[the learned potential PET-OMATPES, at its own relaxed structure and not DFT's] MgV₂Te₂Se (space group Ama2, no. 40): V_0 (MLIP-relaxed structure) = 22.78 Å3/atom, formation energy ΔE_f with structures relaxed and evaluated by a machine-learned interatomic potential = -0.818 eV atom⁻¹, energy relative to competing phases from a machine-learning potential at its own optimized geometries = 55 meV atom⁻¹
[r²SCAN] double perovskite Ba₂InNbO₆: calculated density = 6.70 g/cc, E_hull (compound itself excluded from the hull) = -61 meV atom⁻¹, cohesive energy = 5.90 eV atom⁻¹
[GGA-PBE] K4MnAsCl3 (space group P4/nmm): magnetization M = 0.00 Bohr magnetons per atom
[r²SCAN] Au₃Al (space group Pm3̄m, no. 221): magnetization M = 0.00 Bohr magnetons per atom
[r²SCAN] BaMgSi (space group P6₃/mmc, no. 194): cell volume per atom = 30.6 Å3/atom; vs measured: BaMgSi (P4/nmm): volume = 27.88 Å³/atom (diffraction)
[r2SCAN+U] FeTiSiO₅ (space group Cc, no. 9): magnetization M = 0.00 Bohr magnetons per atom
[r²SCAN] Li₂TiN₂ (space group P3̄m1, no. 164): optical dielectric constant calculated with r2SCAN = 8.75
[r2SCAN+U] MnO (space group Pmmn, no. 59): ΔE_f = -1.88 eV atom⁻¹; vs measured: MnO (manganosite, Fm-3m): formation enthalpy = -92 kcal/mol, or -1.99 eV/atom (298 K)
[r²SCAN] Li₃BeBrF₄ (space group R3m, no. 160): cell volume per atom = 13.9 Å3/atom
[GGA-PBE] SiH (space group P3̄m1, no. 164): magnetization M = 0.00 Bohr magnetons per atom
[r2SCAN+rVV10] K6Mg5(CO3)8 (space group R-3m): calculated VBM–CBM gap = 4.49 eV
[a test of r2SCAN+U+rVV10's magnetic order (no splitting calculated)] Cs2CoBr4 (space group Pnma): HSE06-calculated average altermagnetic (AM) splitting of opposite-spin bands = 0.000 eV
[r2SCAN+rVV10] CuTiO₃ (space group P4/nmm, no. 129): ΔE_f = -2.07 eV atom⁻¹
[r²SCAN] BaSi₂O₂N₂ (space group Cmc2₁, no. 36): magnetization M = 0.00 Bohr magnetons per atom
[r2SCAN+D3] IO₃ (space group C2/m, no. 12): calculated density = 5.20 g/cc, E_hull (compound itself excluded from the hull) = 131 meV atom⁻¹
[r²SCAN] CrMoSb₂O₆ (space group R3, no. 146): calculated density = 5.10 g/cc, E_hull (compound itself excluded from the hull) = 101 meV atom⁻¹, cohesive energy = 4.85 eV atom⁻¹
[a fit to the RPA's screening (on r2SCAN's bands)] Tl₂SnF₆ (space group P3̄m1, no. 164): screening parameter μ = 1.30 Å⁻¹
[r2SCAN+rVV10] Rb₅LiO₂S (space group P4/mmm, no. 123): calculated VBM–CBM gap = 1.20 eV
[r2SCAN+rVV10] CrNbO₄ (space group Cmmm, no. 65): ΔE_f = -2.73 eV atom⁻¹
[HSE] LiY₂CuTe₄ (space group R3m, no. 160): calculated minimum direct band gap = 2.04 eV
[r²SCAN] YMgPd₂ (space group Fm3̄m, no. 225): calculated density = 7.14 g/cc, E_hull (compound itself excluded from the hull) = 28 meV atom⁻¹, cohesive energy = 4.30 eV atom⁻¹, density of states at the Fermi level = 0.48 per eV per atom
[r²SCAN] YZnSb₂ (space group P4/nmm, no. 129), nonmagnetic calculation: cell volume per atom = 24.6 Å3/atom
[r²SCAN] Cr₆ZnSi (space group Pm3̄, no. 200): modulus of rigidity = 95 GPa, Young's modulus E = 93 GPa
[r²SCAN] MgReO3 (space group R3c): cell volume per atom = 10.7 Å3/atom
[GGA-PBE] CaBe₂Si₂ (space group I4/mmm, no. 139): cell volume per atom = 15.1 Å3/atom
[r²SCAN] MnFe3Ge2O8 (space group R3m): calculated density = 5.54 g/cc, cohesive energy = 5.05 eV atom⁻¹
[r²SCAN] Ba₈Mn₂O₉ (space group P3̄m1, no. 164): magnetization M = 0.00 Bohr magnetons per atom
[HSE06+D3] ZnGa₂SiAs₄ (space group I4̄2m, no. 121): calculated minimum direct band gap = 1.88 eV, calculated density = 5.16 g/cc, E_hull (compound itself excluded from the hull) = 2 meV atom⁻¹
[the Bethe-Salpeter equation (on r2SCAN's bands)] BeCO₃·H₂O (space group Cc, no. 9): S_1 exciton binding energy (BSE) = 3.535 eV, E(first bright exciton) − E(S_1) = 1278 meV, total oscillator strength density of the lowest-lying bright exciton = 0.10 per nm³, lowest bright exciton oscillator strength for optimally polarised light = 0.3 per nm³, singlet–triplet energy gap ΔE_ST = 373.3 meV
[HSE] Ac₂MnFeO₆ (space group P1̄, no. 2): calculated VBM–CBM gap = 2.41 eV
[r²SCAN] Na₃Ca₂Ru₂Si₂ (space group I4/mmm, no. 139): modulus of rigidity = 18 GPa, Young's modulus E = 44 GPa
[GGA-PBE] Na4Be7P6 (space group C2): cell volume per atom = 15.2 Å3/atom